Bi2In2S5O (space group No. 1), -2.25% (010) biaxial strain; r²SCAN; cell length a: 6.321 angstrom; cell length b: 6.791 angstrom; lattice constant c: 6.708 angstrom; density ρ: 5.945 g cm⁻³; mean nearest-neighbour (NN) spacing: 2.374 angstrom; d_min(O–first shell): 2.116 angstrom
Ti2CuAl5 (space group P4/mmm); EAM (force field) (remark: without LO-TO splitting); highest-frequency Γ mode without LO–TO splitting: 298 cm-1
MgLu3O (space group No. 221); HISS; mean density of states in a window of roughly ±0.4 eV centred on E_F: 0.489 states/eV per atom; shear modulus (VRH average): 54.93 GPa; Young's modulus (Voigt–Reuss–Hill average): 133.0 GPa; highest Γ-point phonon frequency of the simulation cell: 353.8 cm-1; Poisson's ratio (Hill): 0.211; polycrystalline longitudinal sound velocity: 4.095 km s⁻¹
Ti4AsSiN2 (space group No. 187); PET-OMat-S (machine-learned potential); bulk elastic modulus: 172 GPa
Cd2ZnTe3 (space group No. 156), +1% (0001) biaxial strain; HSE06 (remark: without LO-TO splitting); highest-frequency Γ mode without LO–TO splitting: 177 cm-1
BaO (space group No. 194), initial structure: wurtzite; LDA; E − E_rocksalt: 46.19 meV atom⁻¹
HfTiMoAu (space group No. 99); PBEsol+DMFT; long-time d-shell moment in the paramagnet (maximum over sites): 0.108 μB; max. instantaneous d moment: 1.705 μB; quasiparticle mass renormalization: 1.089
In2Ga3P3S3 (space group No. 25); MACE-MPA-0 (machine-learned potential); shear modulus (VRH average): 22.30 GPa; Young's modulus (Voigt–Reuss–Hill average): 57.99 GPa; Poisson's ratio (Hill): 0.300; polycrystalline longitudinal sound velocity: 4.435 km s⁻¹; transverse wave speed c_T in a polycrystalline solid: 2.369 km s⁻¹; Debye temperature (elastic): 273.7 K
AgIn2NiBiSb (space group No. 5), under 8 GPa pressure; GAM; calculated E_g: 0.00 eV
Rb2ScInI4Br2 (space group No. 2); PBEsol (remark: doubtful); CBM effective mass: 0.93 mₑ
Rh2ZnAl (space group No. 225); OFR2; average volume per atom: 13.1 Å³/atom
hexagonal La2O3 (space group P-3m1), +1.5% uniaxial strain along [1-100], other dimensions held; mBEEF; calculated E_g: 4.30 eV; vs experiment: unstrained La2O3 (P-3m1): band gap = 6.0 eV (approximate)
CuAsS (space group No. 164), fixed CuAsSe cell; PBEsol; frequency of the lowest Γ-point optical mode (negative values denote imaginary frequencies): 56.28 cm-1
MgZn2As2 (space group No. 164); SevenNet-l3i5 (machine-learned potential); frequency of the lowest Γ-point optical mode (negative values denote imaginary frequencies): 47.36 cm-1
KTl2TaO4 (space group No. 8); SevenNet-0 (machine-learned potential); average volume per atom: 22.2 Å³/atom
AgCo7 (space group P4/mmm); r²SCAN; average volume per atom: 11.7 Å³/atom
CdLa3O (space group No. 221), +2% [110] uniaxial strain, lateral dimensions fixed; HSE12s (remark: doubtful); mean density of states in a window of roughly ±0.2 eV centred on E_F: 0.578 states/eV per atom
Mg3GeN (space group No. 221); r²SCAN; mean density of states in a window of roughly ±0.2 eV centred on E_F: 0.555 states/eV per atom
ZrSn2N4 (space group No. 160); PBEsol; elastic tensor component C13: 118.0 GPa; elastic tensor component C33: 307.4 GPa; elastic tensor component C44: 72.80 GPa; Poisson's ratio (Hill): 0.307; polycrystalline longitudinal sound velocity: 6.577 km s⁻¹; transverse wave speed c_T in a polycrystalline solid: 3.470 km s⁻¹
Ta2C (space group P-31m); PBEsol; phonon-limited basal-plane resistivity at room temperature: 33.41 μΩ·cm; phonon resistivity ρ_ph parallel to c at room temperature: 23.02 μΩ·cm; e-ph coupling constant: 0.308; electronic mean free path ℓ at room temperature: 6.824 nm; vs experiment: Ta2C (hexagonal L'3 type, P63/mmc): resistivity = 80 μΩ cm; Ta2C (hexagonal): resistivity = 80 μΩ cm
Ba2Rh (space group No. 186); PBEsol; average volume per atom: 39.6 Å³/atom
Nb2V4N3 (space group No. 5); r²SCAN; mean density of states in a window of roughly ±0.2 eV centred on E_F: 0.512 states/eV per atom
B2 VRu (space group No. 221), +2% (110) biaxial strain; r²SCAN; average volume per atom: 13.6 Å³/atom; vs experiment: unstrained VRu (Pm-3m): volume = 13.37 Å³/atom (diffraction)
BaSrTiNbO6 (space group No. 216); PBEsol; ρ(300 K): 14.7 μΩ·cm